Relaxed structures from a DFT study of interstitial Co in As2Se3 (P21/c)

They can include metastable forms and reference structures, such as a clean host or a free molecule. Learned potentials proposed many of the starting structures, and made any amorphous part.

A periodic cell (As24CoSe36, charge -1, net moment 2 μB), relaxed in DD-RSH-CAM with forces of up to 0.10 eV/Å left:
61
Lattice="0 9.9959 0 0.1042 0 12.0943 12.9675 0 0.0064" pbc="T T T"
As 8.229 6.69 0.147
As 3.702 6.423 0.345
Se 4.446 8.511 1.188
Se 8.869 8.746 1.162
Se 0.271 8.957 1.385
Se 10.514 2.007 1.541
Se 6.17 1.99 1.557
Se 1.926 2.189 1.566
Se 11.026 5.896 1.818
Se 6.818 5.846 1.895
Se 2.205 5.813 2.169
As 6.116 7.933 2.824
As 10.436 8.01 2.828
As 1.71 8.026 3.013
As 9.092 2.988 3.247
As 4.811 3.033 3.279
As 0.527 3.104 3.316
Se 4.202 0.941 4.285
Se 8.518 0.888 4.253
Se 12.886 0.974 4.27
Se 9.032 6.901 4.481
Se 0.204 7.045 4.637
Se 4.752 6.951 4.554
Se 6.386 3.771 4.949
Se 10.62 3.774 4.931
Se 2.083 3.808 5.008
As 11.331 1.736 5.949
As 7.009 1.709 5.962
As 2.732 1.757 6.032
As 6.209 8.112 6.107
As 10.35 8.133 6.145
As 1.525 8.33 6.191
Se 10.985 6.109 7.226
Se 6.628 6.123 7.32
Se 2.367 6.385 7.25
Se 8.402 2.859 7.6
Se 12.692 2.903 7.6
Se 4.105 3.004 7.62
Se 12.774 9.14 7.724
Se 4.731 9.213 7.651
Se 8.824 8.961 7.865
As 12.496 7.058 8.839
As 8.263 6.883 8.916
As 3.841 7.38 8.912
As 11.378 1.822 9.33
As 6.979 1.922 9.33
As 2.69 2.039 9.357
Se 2.333 8.888 9.909
Se 10.726 3.932 10.263
Se 6.482 4.046 10.327
Se 2.103 4.159 10.365
Se 11.078 7.927 10.597
Se 6.894 7.849 10.655
Se 8.533 1.112 10.987
Se 4.22 1.212 11.025
Se 12.968 1.189 11.017
Co 1.714 7.641 11.899
As 9.222 3.155 11.993
As 0.589 3.285 12.033
As 4.946 3.256 12.036
As 12.367 6.399 11.951

A periodic cell (As24CoSe36, charge -3), relaxed in DD-RSH-CAM with forces of up to 0.10 eV/Å left:
61
Lattice="0 9.9959 0 0.1042 0 12.0943 12.9675 0 0.0064" pbc="T T T"
As 3.675 6.416 0.17
As 8.112 6.713 0.208
As 12.63 6.876 0.248
Co 2.515 3.957 0.362
Se 4.433 8.837 1.228
Se 8.782 8.782 1.197
Se 0.202 9.006 1.228
Se 10.516 2.195 1.434
Se 6.217 2.047 1.523
Se 2.168 1.883 1.6
Se 2.212 5.821 1.867
Se 6.574 5.949 1.884
Se 11.05 6.031 1.899
As 5.935 8.125 2.814
As 10.401 8.123 2.859
As 1.759 8.482 2.926
As 0.716 2.888 3.147
As 4.71 2.923 3.2
As 9.133 3.101 3.204
Se 8.587 0.982 4.187
Se 4.322 0.814 4.275
Se 12.991 0.87 4.314
Se 0.331 7.251 4.535
Se 4.581 7.059 4.567
Se 9.043 7.1 4.599
Se 10.738 3.86 4.821
Se 2.173 3.743 4.907
Se 6.322 3.763 4.857
As 2.807 1.69 5.929
As 7.001 1.733 5.873
As 11.361 1.817 5.877
As 6.007 8.162 6.181
As 1.669 8.327 6.201
As 10.411 8.235 6.26
Se 6.728 6.134 7.226
Se 2.256 6.231 7.178
Se 11.055 6.192 7.29
Se 4.279 2.8 7.495
Se 8.365 2.888 7.543
Se 12.654 2.97 7.57
Se 4.524 8.989 7.913
Se 8.832 9.033 7.934
Se 0.16 9.099 7.961
As 3.833 6.879 8.872
As 8.249 6.922 8.913
As 12.632 6.977 8.964
As 2.827 1.798 9.175
As 6.953 1.859 9.239
As 11.313 1.939 9.294
Se 2.602 4.095 10.01
Se 10.352 4.016 10.091
Se 6.347 3.959 10.262
Se 2.487 7.795 10.63
Se 6.818 7.839 10.644
Se 11.252 7.948 10.7
Se 4.279 0.951 10.839
Se 8.473 1.105 10.954
Se 12.983 1.693 10.995
As 0.532 4.019 11.285
As 9.065 3.198 11.928
As 4.861 3.035 11.96

A periodic cell (As24CoSe36, charge -3, net moment 2 μB), relaxed in DD-RSH-CAM:
61
Lattice="0 9.9959 0 0.1042 0 12.0943 12.9675 0 0.0064" pbc="T T T"
As 3.837 6.671 0.135
As 8.205 6.715 0.174
As 12.636 6.887 0.236
Co 2.4 3.831 0.529
Se 4.567 8.794 1.136
Se 8.842 8.777 1.179
Se 12.933 9.062 1.163
Se 10.473 2.151 1.463
Se 6.238 1.923 1.55
Se 2.135 1.669 1.688
Se 2.34 5.954 1.791
Se 6.66 5.93 1.859
Se 11.084 5.996 1.896
As 6.04 8.057 2.814
As 10.447 8.094 2.857
As 1.502 8.822 2.955
As 0.615 2.633 3.211
As 4.756 2.861 3.224
As 9.074 3.084 3.221
Se 8.554 0.967 4.223
Se 4.351 0.772 4.326
Se 13.001 0.595 4.362
Se 4.629 7.053 4.534
Se 0.349 7.262 4.495
Se 9.045 7.106 4.583
Se 10.615 3.906 4.837
Se 2.087 3.645 4.874
Se 6.31 3.757 4.87
As 7.008 1.743 5.923
As 11.338 1.889 5.927
As 2.811 1.667 5.968
As 6.054 8.158 6.163
As 10.441 8.234 6.228
As 1.668 8.341 6.189
Se 2.306 6.246 7.139
Se 6.732 6.12 7.215
Se 11.073 6.17 7.251
Se 4.235 2.86 7.501
Se 8.345 2.917 7.59
Se 12.626 3.021 7.607
Se 4.56 9.039 7.864
Se 8.86 9.021 7.9
Se 0.162 9.083 7.955
As 3.867 6.935 8.843
As 8.301 6.902 8.865
As 12.641 6.94 8.931
As 2.794 1.84 9.19
As 6.915 1.859 9.24
As 11.281 1.967 9.268
Se 10.288 4.01 10.149
Se 2.643 4.235 10.112
Se 6.35 3.97 10.295
Se 6.908 7.846 10.615
Se 2.544 7.916 10.601
Se 11.243 7.902 10.649
Se 4.258 0.985 10.784
Se 8.413 1.08 10.964
Se 12.964 1.757 10.979
As 0.427 4.085 11.181
As 4.956 3.054 12.006
As 9.02 3.158 11.974

A periodic cell (As24CoSe36, charge +3), relaxed in DD-RSH-CAM with forces of up to 0.10 eV/Å left:
61
Lattice="0 9.9959 0 0.1042 0 12.0943 12.9675 0 0.0064" pbc="T T T"
As 3.719 6.702 0.079
As 12.524 6.878 0.111
As 7.998 6.79 0.17
Se 4.24 8.834 1.005
Se 8.644 8.822 1.207
Se 0.35 8.893 1.287
Se 2.09 1.954 1.432
Se 6.206 1.965 1.464
Se 10.577 1.979 1.477
Se 2.297 5.843 1.838
Se 6.303 6.075 1.783
Se 11.055 6.102 1.845
As 5.852 8.132 2.871
As 10.237 8.132 2.856
As 1.853 7.898 2.973
As 4.86 3.002 3.207
As 9.278 3.046 3.205
As 0.38 2.848 3.261
Se 12.909 0.72 4.249
Se 4.268 0.912 4.225
Se 8.662 0.978 4.231
Se 8.919 7.03 4.544
Se 0.341 7.012 4.606
Se 4.572 7.063 4.59
Se 1.966 3.727 4.823
Se 11.024 3.728 4.771
Se 6.43 3.808 4.835
As 2.699 1.713 5.876
As 11.417 1.659 5.916
As 7.096 1.789 5.896
As 1.724 8.241 6.206
As 10.294 8.181 6.194
As 5.974 8.306 6.178
Se 2.457 6.228 7.263
Se 6.384 6.239 7.316
Se 10.952 6.159 7.254
Se 4.081 2.942 7.476
Se 8.468 2.943 7.546
Se 12.825 2.897 7.504
Se 4.476 9.239 7.844
Se 0.158 9.045 7.859
Se 8.733 8.997 7.86
As 4.038 7.11 8.827
As 8.117 6.929 8.888
As 12.528 6.957 8.881
As 2.572 2.055 9.112
As 7.152 1.838 9.233
As 11.54 1.832 9.222
Se 6.326 3.863 10.246
Se 2.129 4.112 10.245
Se 11.095 3.892 10.308
Se 6.81 7.996 10.612
Se 11.186 7.998 10.625
Se 2.335 7.995 10.653
Se 4.076 1.062 10.798
Se 8.745 1.153 10.883
Se 0.183 1.121 11.079
As 9.393 3.186 11.917
As 4.861 3.08 11.981
As 0.712 3.25 12.007
Co 2.266 9.974 12.089

A periodic cell (As24CoSe36, charge +3, net moment 2 μB), relaxed in DD-RSH-CAM:
61
Lattice="0 9.9959 0 0.1042 0 12.0943 12.9675 0 0.0064" pbc="T T T"
As 3.79 6.615 0.178
As 8.058 6.749 0.168
As 12.441 6.773 0.157
Se 4.403 8.724 1.112
Se 8.639 8.797 1.24
Se 0.178 8.787 1.312
Se 6.228 2.012 1.433
Se 1.996 2.159 1.413
Se 10.586 2.028 1.452
Se 2.277 5.844 1.896
Se 6.487 5.947 1.852
Se 10.918 5.99 1.853
As 5.958 8.03 2.895
As 10.247 8.064 2.872
As 1.76 7.92 2.963
As 0.414 2.954 3.221
As 4.863 2.999 3.199
As 9.232 3.035 3.192
Se 12.93 0.82 4.196
Se 4.261 0.9 4.176
Se 8.644 0.941 4.196
Se 0.305 7.011 4.646
Se 4.584 7.031 4.614
Se 8.904 7.024 4.593
Se 2.025 3.743 4.817
Se 6.445 3.775 4.829
Se 10.875 3.766 4.811
As 2.723 1.712 5.856
As 7.105 1.739 5.884
As 11.418 1.701 5.885
As 1.7 8.248 6.228
As 10.286 8.226 6.207
As 5.973 8.262 6.207
Se 2.397 6.216 7.267
Se 6.52 6.197 7.279
Se 10.945 6.188 7.261
Se 4.118 2.95 7.439
Se 8.487 2.941 7.497
Se 12.809 2.931 7.478
Se 8.749 9.026 7.895
Se 0.164 9.062 7.908
Se 4.46 9.141 7.895
As 8.161 6.932 8.898
As 4.007 7.006 8.862
As 12.528 6.962 8.89
As 2.664 2.041 9.123
As 7.144 1.901 9.218
As 11.434 1.933 9.197
Se 6.47 3.973 10.237
Se 10.906 4.017 10.238
Se 2.148 4.12 10.187
Se 6.803 7.937 10.637
Se 2.428 7.8 10.672
Se 11.163 7.951 10.656
Se 4.247 1.172 10.773
Se 8.751 1.168 10.852
Se 12.987 1.235 10.978
As 4.948 3.189 11.933
As 9.332 3.217 11.921
As 0.637 3.344 11.903
Co 2.265 9.978 12.089

A periodic cell (As24CoSe36, charge -1, net moment 2 μB), relaxed in DD-RSH-CAM with forces of up to 0.10 eV/Å left:
61
Lattice="0 9.9959 0 0.1042 0 12.0943 12.9675 0 0.0064" pbc="T T T"
As 8.292 6.753 0.183
As 3.816 6.552 0.418
Se 4.454 8.677 1.22
Se 8.92 8.818 1.194
Se 10.544 2.041 1.529
Se 6.163 2.075 1.523
Se 1.9 2.305 1.517
Se 0.305 9.064 1.464
Se 10.968 5.937 1.843
Se 6.788 5.935 1.899
Se 2.19 5.961 2.085
As 10.531 8.1 2.836
As 6.112 8.022 2.863
As 1.757 8.178 3.045
As 9.125 3.044 3.227
As 0.473 3.146 3.271
As 4.804 3.08 3.266
Se 8.515 0.932 4.197
Se 4.195 0.973 4.231
Se 12.858 1.003 4.206
Se 9.032 7.025 4.49
Se 4.766 6.998 4.584
Se 0.285 7.064 4.638
Se 6.382 3.799 4.937
Se 10.632 3.806 4.938
Se 2.042 3.836 4.968
As 7.023 1.732 5.927
As 11.328 1.733 5.91
As 2.681 1.767 5.953
As 6.169 8.162 6.201
As 10.361 8.172 6.169
As 1.638 8.266 6.223
Se 10.991 6.144 7.241
Se 2.388 6.28 7.281
Se 6.65 6.148 7.35
Se 12.702 2.809 7.591
Se 4.055 2.948 7.589
Se 8.421 2.864 7.574
Se 4.637 9.143 7.794
Se 12.951 9.12 7.79
Se 8.825 8.995 7.876
As 8.303 6.918 8.947
As 12.51 7.043 8.876
As 3.854 7.204 8.97
As 11.379 1.601 9.257
As 2.663 1.948 9.314
As 7.009 1.907 9.297
Se 10.834 3.764 10.159
Se 2.369 8.588 10.199
Se 6.465 4.03 10.267
Se 1.985 4.056 10.26
Se 11.098 7.947 10.609
Se 6.939 7.9 10.686
Se 12.928 1.036 10.998
Se 8.54 1.139 10.986
Se 4.211 1.224 11.013
As 12.172 6.122 11.845
As 0.462 3.199 11.944
As 9.308 3.192 11.932
As 4.925 3.28 11.976
Co 1.413 7.335 12.06

A periodic cell (As24CoSe36, charge +2, net moment 3 μB), relaxed in DD-RSH-CAM with forces of up to 0.11 eV/Å left:
61
Lattice="0 9.9959 0 0.1042 0 12.0943 12.9675 0 0.0064" pbc="T T T"
As 12.471 6.803 0.142
As 3.814 6.635 0.157
As 8.073 6.747 0.15
Se 4.424 8.737 1.108
Se 8.687 8.791 1.192
Se 0.207 8.814 1.31
Se 1.972 2.153 1.448
Se 6.202 1.989 1.458
Se 10.567 2.027 1.474
Se 6.506 5.965 1.844
Se 2.299 5.858 1.874
Se 10.974 6.021 1.859
As 5.969 8.038 2.892
As 10.258 8.089 2.865
As 1.788 7.924 2.961
As 0.411 2.968 3.244
As 4.848 3.017 3.201
As 9.214 3.053 3.196
Se 12.902 0.834 4.207
Se 4.242 0.918 4.188
Se 8.629 0.956 4.195
Se 0.327 7.011 4.63
Se 4.606 7.025 4.6
Se 8.921 7.029 4.568
Se 2.005 3.77 4.844
Se 10.844 3.78 4.829
Se 6.413 3.782 4.855
As 2.7 1.73 5.862
As 11.392 1.718 5.893
As 7.094 1.751 5.889
As 1.723 8.23 6.223
As 5.999 8.246 6.198
As 10.297 8.213 6.202
Se 2.418 6.189 7.241
Se 10.976 6.182 7.236
Se 6.55 6.184 7.262
Se 4.096 2.949 7.455
Se 8.47 2.936 7.522
Se 12.786 2.937 7.492
Se 0.182 9.045 7.897
Se 8.763 9.01 7.896
Se 4.488 9.127 7.884
As 4.012 6.993 8.84
As 8.179 6.913 8.894
As 12.542 6.946 8.889
As 2.635 2.036 9.124
As 7.133 1.875 9.226
As 11.422 1.925 9.2
Se 6.415 3.943 10.231
Se 10.888 4.001 10.246
Se 2.126 4.103 10.21
Se 2.452 7.806 10.636
Se 6.823 7.938 10.616
Se 11.189 7.974 10.633
Se 4.217 1.146 10.774
Se 8.704 1.173 10.899
Se 12.967 1.223 10.983
As 4.92 3.159 11.947
As 9.319 3.218 11.938
As 0.611 3.325 11.926
Co 2.265 9.978 12.09
